Task: estimate the HSE06 hybrid DFT result for Y$_{2}$Sc$_{5}$InN$_{8}$ in Cmmm (+1.5% shear strain between [010] and [001]).
Answer: calculated E$_{gap}$ 1.47 eV

Task: estimate the DFT (PBE) result for B2 RhFe in Pm$\bar{3}$m.
Answer: calculated E$_{gap}$ 0.00 eV

Q: What does HSE06@PBE give for AlTaO4 in P21?
A: The calculated E$_{gap}$ is 4.84 eV.

Q: What does DFT (PBEsol) give for HfMoN$_{2}$ in P$\bar{6}$m2 (+1.5% biaxial strain in the (0001) plane)?
A: The calculated E$_{gap}$ is 0.00 eV.

Task: estimate the GW (G₀W₀@PBE) result for Ruddlesden-Popper Sr2TiO4 in I4/mmm.
Answer: calculated E$_{gap}$ 3.86 eV
Experiment gives Sr2TiO4 (I4/mmm) a band gap of 3.25 eV (powder, photoelectrochemical photocurrent spectrum).

Q: What does rev-vdW-DF2 give for Sn3MoSe8 in Pmm2?
A: The calculated E$_{gap}$ is 0.00 eV.

Task: estimate the DFT-LDA result for MgCdF$_{4}$ in Cmmm (+3% biaxial strain in the (010) plane, other dimensions held).
Answer: calculated E$_{gap}$ 3.78 eV

Task: estimate the GW (G₀W₀@PBE) result for rutile magnesium fluoride in P4$_{2}$/mnm.
Answer: calculated E$_{gap}$ 11.14 eV
As measured, it has a band gap of 12.4 eV (reflectance).

Task: estimate the B3LYP result for Mo2S3Te in P3m1 (+0.75% uniaxial strain along [0001]).
Answer: calculated E$_{gap}$ 1.14 eV

Q: What does rev-vdW-DF2 give for Ge$_{4}$SSe$_{2}$Te in Pm (+1.5% uniaxial strain along [100], other dimensions held)?
A: The calculated E$_{gap}$ is 0.70 eV.

Q: What does GW (G₀W₀@LDA) give for Mo$_{2}$S$_{3}$Se in P3m1 (-3% biaxial strain in the (0001) plane) (remark: doubtful)?
A: The calculated E$_{gap}$ is 1.35 eV.
As measured, Mo2S3Se (alloy, P63/mmc) has an optical gap of 1.79 eV (1 layer, photoluminescence).

Task: estimate the DFT-LDA result for PbGeO$_{2}$ in P4mm.
Answer: calculated E$_{gap}$ 0.98 eV

Task: estimate the HSE06 hybrid DFT result for La2Zr2O7 in Fd-3m.
Answer: calculated E$_{gap}$ 5.60 eV

Task: estimate the HSE06@PBE result for γ-tungsten trioxide (+2% biaxial strain in the (001) plane, other dimensions held).
Answer: calculated E$_{gap}$ 2.87 eV
As measured, unstrained WO3 (P21/c) has a band gap of 2.75 eV.

Task: estimate the revPBE result for bismuth arsenide in P6$_{3}$/mmc.
Answer: calculated E$_{gap}$ 0.00 eV

Q: What does HSE06@PBE give for WMo$_{3}$Te$_{8}$ in Pmm2 (-0.5% uniaxial strain along [100])?
A: The calculated E$_{gap}$ is 1.13 eV.